Calculated properties

C4Cl3CoO4Sn [R3] by r2SCAN+D3(BJ) => lowest zone-center optical phonon frequency (negative if imaginary) 49.99 cm-1
FeGa3 [P42/mnm, no. 136], uniaxial [100] strain of +1.5% by HSE06 hybrid DFT => volume per atom 16 A^3/atom; vs observed: unstrained FeGa3 (P42/mnm): volume = 16.07 Å³/atom (diffraction)
BaSrHgGe [F-43m, no. 216], same cell size and shape as BaSrHgSn by r2SCAN meta-GGA => VRH Poisson's ratio 0.205, v_L (polycrystal) 2.743 km/s, polycrystalline shear wave velocity 1.670 km/s, elastic Debye temperature θ_D 167.6 K
RuFe2AlC [P4/mmm] by MACE-MPA-0 (machine-learned potential) => heat of formation -0.2 eV per atom
Nd2O3 [P-3m1, no. 164] by DFT (PBEsol) => magnetic moment per atom 1.2 μB per atom
CaMgCu2P2 [P-3m1, no. 164] by MACE-MPA-0 (machine-learned potential) => elastic stiffness constant C44 27.94 GPa, VRH Poisson's ratio 0.301, v_L (polycrystal) 5.355 km/s, polycrystalline shear wave velocity 2.855 km/s, elastic Debye temperature θ_D 370.2 K
SbNiF6 [R-3, no. 148], pressurized to 6 GPa by WC => magnetic moment per atom 0.2 μB per atom
C5H5NTe3 [P-1, no. 2] by HSE06+D3(BJ) => theoretical energy gap 0.6 eV